Computed values

Calculations on CaGa₂As₂ (No. 166) (+2% uniaxial strain along [11-20], other dimensions held) with PET-OMAD-S (machine-learned potential) yield a lowest ω_opt(Γ) (< 0 if imaginary) of 68.99 cm^-1.
Calculations on GaAl₅As₆ (No. 8) with GLLB-SC (remark: doubtful) yield an electron band mass of 0.33 m₀.
With revPBE, we obtain for InBiSe (P3m1) a density of states N(E) averaged over approximately EF ± 0.4 eV of 0.540 states/eV per atom.
With PBE+D3(BJ), we obtain for ZrPt₂Se₆ (No. 164) (on the lattice of TiPt2Se6) a density of states N(E) averaged over approximately EF ± 0.2 eV of 0.167 states/eV per atom.
Calculations on Ba₂HfS₄ (No. 139) (-0.75% biaxial strain in the (100) plane) with PBE (remark: doubtful) yield a minimum first-shell distance around Ba of 3.054 Å.
With PBEsol, we obtain for O3-NaCoO₂ (No. 166) (-4.5% uniaxial strain along [0001], other dimensions held) an E_strain of 14.84 meV per atom and an applied uniaxial stress (σ > 0 for tension) of -11.28 GPa.
With rSCAN, we obtain for ordered AlP₀.₆As₀.₄ (No. 119) (-1.5% biaxial strain in the (110) plane) an E_strain of 4.120 meV per atom and a half-trace of the in-plane stress tensor (compression negative) of -2.076 GPa.
Calculations on AgSe (F-43m) with PBE yield a density of states N(E) averaged over approximately EF ± 0.2 eV of 0.943 states/eV per atom and an average vF of 4.781 10⁵ m/s.
Calculations on hexagonal-diamond Ge (+2.4% uniaxial strain along [11-20]) with AM05 yield a mean atomic volume of 23.5 Å^3/atom. In the lab, unstrained Ge (Fd-3m) shows a volume of 22.64 Å³/atom (298 K, diffraction).
Calculations on RhNiCu (No. 107) with AM05 yield a mean atomic volume of 11.8 Å^3/atom.
Calculations on BiMn₂ScO₆ (No. 146) (-1.6% biaxial strain in the (0001) plane) with PBE yield a strain perpendicular to the (0001) plane of 1.893 %.
With PET-OMAD-S (machine-learned potential), we obtain for InAlP2 (P-4m2) (-1.5% biaxial strain in the (001) plane) a mean atomic volume of 22.5 Å^3/atom.